Computed values

## C54 TiSi2 in Fddd
BLYP results
atomic volume: 15.0 Å³/atom
measured: volume 14.14 Å³/atom (diffraction)

## B2 MgLa in Pm-3m, +2% uniaxial deformation along [001], cell otherwise fixed
DFT-LDA results
remark: without LO-TO splitting
ω_max(Γ): 203 cm-1

## tetragonal Na2PtH4 in I4/mmm, (001) in-plane biaxial strain of +2%
GGA-PBEsol results
out-of-plane strain ε⊥ for the (001) orientation: -1.052 %

## PbTiO3 in P4mm, at 4 GPa
GGA-PBEsol results
remark: doubtful
average electron effective mass: 0.70 m₀

## tetragonal BeO in P42/mnm
r2SCAN meta-GGA results
remark: doubtful: it includes the strain energy of another functional's geometry
energy relative to wurtzite: 15.93 meV per atom

## hexagonal Ti2YN in P63/mmc
PET-OMat-S (machine-learned potential) results
frequency of the lowest Γ-point optical mode (negative values denote imaginary frequencies): 32.28 cm-1

## tetragonal B2NP in P-4m2
r2SCAN meta-GGA results
ΔHf: -0.44 eV atom⁻¹

## hexagonal close-packed Zn, (0001) in-plane biaxial strain of -1.2%
PBEsol+D3(BJ) results
average vF: 14.22 10⁵ m/s
polarization-averaged intraband plasma energy: 9.411 eV
bare in-plane plasma frequency ωp,ab: 8.330 eV
Drude ħω_p (c-axis component): 11.27 eV
direction-averaged ρλ: 8.937 10⁻¹⁶ Ω m²
bulk resistivity × MFP, basal plane: 10.91 10⁻¹⁶ Ω m²
measured: unstrained Zn (P63/mmc): plasma energy 10.01 eV, plasma energy 10 eV

## K in Im-3m
GGA-PBEsol results
atomic volume: 70.9 Å³/atom
measured: volume 71.77 Å³/atom (66 K, diffraction)

## 3C-SiC in F-43m
GGA-PBE results
atomic volume: 10.5 Å³/atom
measured: volume 10.35 Å³/atom (diffraction)

## layered LiRhO2
GGA-PBEsol results
bulk modulus B: 132 GPa

## B2AsBi in P-4m2
GW (G0W0@PBE) results
theoretical energy band gap: 0.79 eV

## rhombohedral NaInSe2 in R-3m
DFT-LDA results
theoretical energy band gap: 0.90 eV

## tetragonal Ta2WRu in P4/mmm
MACE-MPA-0 (machine-learned potential) results
bulk modulus B: 285 GPa

## CsCl-type IrAl, (001) in-plane biaxial strain of -1%
GGA-PBEsol results
remark: without LO-TO splitting
ω_max(Γ): 299 cm-1

## rocksalt NaCl, (001) in-plane biaxial strain of +1.5%
r2SCAN meta-GGA results
theoretical energy band gap: 5.89 eV
measured: unstrained NaCl (Fm-3m): band gap 8.5 eV

## NbCo2Cu in P4/mmm
MACE-MPA-0 (machine-learned potential) results
elastic stiffness c44: 99.51 GPa
ν_VRH: 0.376

## trigonal BeZnSeTe in P3m1, (0001) in-plane biaxial strain of -0.5%
mBJ results
theoretical minimum direct band gap: 2.578 eV

## monoclinic YScTa2O8 in P2
GGA-PBEsol results
ε(0): 23.4

## chalcopyrite CuAlTe2
GGA-PBEsol results
bulk modulus B: 58 GPa

## rutile SnO2
PET-MAD-S 1.6+D3(BJ) (machine-learned potential) results
atomic volume: 12.0 Å³/atom
measured: volume 11.92 Å³/atom (diffraction)

## hexagonal Mo2NP in P-6m2
r2SCAN meta-GGA results
theoretical energy band gap: 0.00 eV

## tetragonal KNaTe in P4/nmm
GGA-PBEsol results
remark: without LO-TO splitting
ω_max(Γ): 185 cm-1

## MgHgSe2 in P3m1
GGA-PBEsol results
remark: doubtful: the gap is so narrow that the bands may be inverted
average electron effective mass: 0.04 m₀